Computed values

Br5CaK2Li (Cmc2_1) by r2SCAN+rVV10 -> energy above the convex hull 5 meV/atom, atomization energy per atom 3.50 eV atom⁻¹, density 3.22 g cm⁻³
Ba2Ga2O7Si (P2_1) by r²SCAN -> band gap pressure coefficient 39.6 meV/GPa, calculated bandgap volume deformation potential α_V -3.77 eV, calculated volume deformation potential of the minimum direct band gap -3.26 eV, bulk modulus 95.0 GPa
Ga2TaZr3 (Fmm2) by r²SCAN -> density of states at the Fermi level with spin-orbit coupling 0.71 per eV per atom
CaY3Pt2 (Pmc21) by r²SCAN -> average Ca Bader charge 1.29 e, average Y Bader charge 1.48 e, average Pt Bader charge -2.87 e
Na2MoS4 (P21/m) by r2SCAN+rVV10 -> volume per atom 23.7 Å³ per atom
HfPbSe4Tl2 (C2/c) by r2SCAN+rVV10 -> G-modulus 23.8 GPa, Young's modulus 60.5 GPa, Poisson's coefficient ν 0.27, density 8.24 g cm⁻³, bulk modulus 43.9 GPa, A^U 1.3
AsSSc (Pnma) by HSE06 -> calculated band gap 0.47 eV
ordered LaIr2As1.5P0.5 (P-4m2) by r²SCAN -> G-modulus 74.6 GPa, Young's modulus 195 GPa, Poisson's coefficient ν 0.31, density 11.8 g cm⁻³, bulk modulus 167 GPa, A^U 0.03
Al2CMo3 (P4_132) by r²SCAN -> bulk modulus 232 GPa; vs lab value: bulk modulus = 208.3 GPa (293 K, synchrotron powder XRD in a diamond anvil cell)
ordered Ta0.25Nb0.75Mo (Pmmm) by r²SCAN (remark: metallic, and in good metals electrons carry most of the heat) -> electronic thermal conductivity κ_e at 300 K estimated using the Wiedemann-Franz law 150 W/m·K, Pugh's ratio B/G 2.93, P-wave velocity V_P 5.65 km/s, shear sound velocity 2.74 km/s, average acoustic velocity 3.07 km/s, Debye temperature 358 K, minimum phonon thermal conductivity 0.95 W/m·K
Ca2MgZn3Si4 (P-4m2) by r²SCAN -> absorption cross section per unit volume of a small sphere in water from 400 to 700 nm 9.1 μm²/μm³, absorption cross section per unit volume of a small sphere in water from 700 to 1350 nm 6.9 μm²/μm³
Ba2Sn3Zn (Fmmm) by r²SCAN -> imaginary part of the dielectric constant due to interband transitions at 0.5 eV 19, imaginary part of the dielectric constant due to interband transitions at 0.75 eV 15, imaginary part of the dielectric constant due to interband transitions at 1 eV 14, imaginary part of the dielectric constant due to interband transitions at 1.25 eV 14, imaginary part of the dielectric constant due to interband transitions at 1.5 eV 14, imaginary part of the dielectric constant due to interband transitions at 2 eV 19
GaIrMg2 (P6_3/mmc) by r²SCAN -> reflectance dip wavelength 670 nm, reflectance at the dip minimum 42 %
Al2Cu3PdZr2 (P3m1) by r²SCAN -> average Bader volume of Zr 14.3 Å3, average Bader volume of Pd 23.4 Å3, average Bader volume of Cu 17.9 Å3, average Bader volume of Al 10.3 Å3
GaMg2Pd (P2_1/m) by r²SCAN -> absorption cross section per unit volume of a small sphere in water from 400 to 700 nm 18 μm²/μm³, absorption cross section per unit volume of a small sphere in water from 700 to 1350 nm 3.0 μm²/μm³
CuS2 (copper disulphide) (Pa-3) by r2SCAN+rVV10 -> average Cu Bader charge 0.68 e, average S Bader charge -0.34 e